Calculated properties

DFT-PBEsol run on PbCd₂Se₂Te [P3m1] finished: average volume per atom = 25.7 Å³ per atom
rev-vdW-DF2 run on ReSSe [Pm] finished: average volume per atom = 19.2 Å³ per atom
DFT-PBEsol run on AlNb3 [Immm] finished: average volume per atom = 17.2 Å³ per atom
DFT-r2SCAN run on NaNi₂In₂ [C2/m] finished: average volume per atom = 19.8 Å³ per atom
PET-MAD-S 1.6 (machine-learned potential) run on Co₃Ir₂Si₅ [C2/m], +0.8% strain applied along the [100] axis finished: average volume per atom = 11.9 Å³ per atom
DFT-PBEsol run on Ba2PtCuSb2 [P-6m2], -3% biaxial strain in the (0001) plane finished: average volume per atom = 27.6 Å³ per atom
MACE-MPA-0 (machine-learned potential) run on HfZrTa4Mo2C6 [Pm], -1.5% biaxial strain in the (010) plane finished: average volume per atom = 12.3 Å³ per atom
r2SCAN+D3(BJ) run on C₂H₅Cl [P2₁/c], at 1 GPa finished: average volume per atom = 9.3 Å³ per atom [measured: C2H5Cl (P21/c) at ambient pressure: volume = 11.05 Å³/atom (120 K, diffraction)]